DFT results

| Compound | Space group | System | Functional | Remark | Result | experimental value |
|---|---|---|---|---|---|---|
| CO₂ | P4₂/mnm | - | DFT-LDA | - | lowest zone-center optical phonon frequency (negative if imaginary) 136.1 1/cm | - |
| Al₂AuNb | P4/mmm | - | MACE-MPA-0 (machine-learned potential) | - | lowest zone-center optical phonon frequency (negative if imaginary) 47.99 1/cm | - |
| GeO₁₄Sc₄Si₃ | Pm | - | MACE-MPA-0 (machine-learned potential) | - | lowest zone-center optical phonon frequency (negative if imaginary) 107.1 1/cm | - |
| CsIn2 | Imma | - | DFT (PBEsol) | - | lowest zone-center optical phonon frequency (negative if imaginary) 38.84 1/cm | - |
| Cu₂Se₂SiSrTe₂ | C2 | - | r2SCAN meta-GGA | - | lowest zone-center optical phonon frequency (negative if imaginary) 44.37 1/cm | - |
| BiInO3 | Pna21 | +1% biaxial strain in the (010) plane | DFT (PBEsol) | - | lowest zone-center optical phonon frequency (negative if imaginary) 62.21 1/cm | - |
| AlAs₂Ga₄P₃ | R3m | - | r2SCAN meta-GGA | - | lowest zone-center optical phonon frequency (negative if imaginary) 50.56 1/cm; lattice thermal conductivity at 300 K, averaged over x, y and z 32.05 W/(m K); in-plane (⊥ c) lattice thermal conductivity at 300 K 37.38 W/(m K); c-axis lattice thermal conductivity at 300 K 21.39 W/(m K); average κL at 300 K (isotopically pure) 32.76 W/(m K) | - |
| BaO₄Sb₂ | R3̄m | - | HSE06+D3 | - | lowest zone-center optical phonon frequency (negative if imaginary) 54.55 1/cm | - |
| Cs₄I₅Li | R3̄m | - | DFT (PBEsol) | - | lowest zone-center optical phonon frequency (negative if imaginary) -95.31 1/cm; mean electronic dielectric constant ε∞ 3.119; directionally averaged long-wavelength refractive index 1.766; linear birefringence (e-ray index minus o-ray index) 0.020 | - |
| GaIn₂P₂Sb | Cm | - | DFT (PBEsol) | - | lowest zone-center optical phonon frequency (negative if imaginary) 45.97 1/cm; lattice thermal conductivity at 300 K, averaged over x, y and z 13.13 W/(m K); average κL at 300 K (isotopically pure) 13.26 W/(m K) | - |
| Lu₂RhZr | P4/mmm | at the lattice parameters of Hf₂ZrRh | r2SCAN meta-GGA | - | lowest zone-center optical phonon frequency (negative if imaginary) 81.50 1/cm | - |
| zinc-blende AlN | - | (001) in-plane biaxial strain of +3% | DFT (PBEsol) | - | lowest zone-center optical phonon frequency (negative if imaginary) 606.4 1/cm; lattice thermal conductivity at 300 K, averaged over x, y and z 244.5 W/(m K); in-plane (⊥ c) lattice thermal conductivity at 300 K 250.0 W/(m K); c-axis lattice thermal conductivity at 300 K 233.5 W/(m K); average κL at 300 K (isotopically pure) 244.8 W/(m K) | AlN (phase not stated): thermal conductivity 173.2 W/(m K) (ceramic, sintered at 5 GPa, then annealed at 5 GPa, 970 C, 2 h; contains grain-boundary phase; density 3.318 g/cm3); unstrained AlN (P63mc): thermal conductivity 285 W/(m K) (295 K); unstrained AlN (wurtzite, P63mc): thermal conductivity 2.85 W/(cm K) (300 K, highest measured value) |
| Mo₃V₅ | Cmmm | - | SevenNet-0 (machine-learned potential) | doubtful: it relaxed to a cell whose proportions differ from the given one's by over 8% | lowest zone-center optical phonon frequency (negative if imaginary) 88.07 1/cm | - |
| F₂FrK | R3̄m | (0001) in-plane biaxial strain of -1.2% | DFT (PBEsol) | - | lowest zone-center optical phonon frequency (negative if imaginary) 63.83 1/cm; mean electronic dielectric constant ε∞ 2.428; directionally averaged long-wavelength refractive index 1.558; linear birefringence (e-ray index minus o-ray index) -0.039 | - |
| Hg3CdS2Se2 | Cmm2 | - | PET-OMAD-S (machine-learned potential) | - | lowest zone-center optical phonon frequency (negative if imaginary) 15.60 1/cm | - |
| CuNb₂Ru | P4/mmm | - | HSE06 hybrid DFT | - | lowest zone-center optical phonon frequency (negative if imaginary) 133.2 1/cm | - |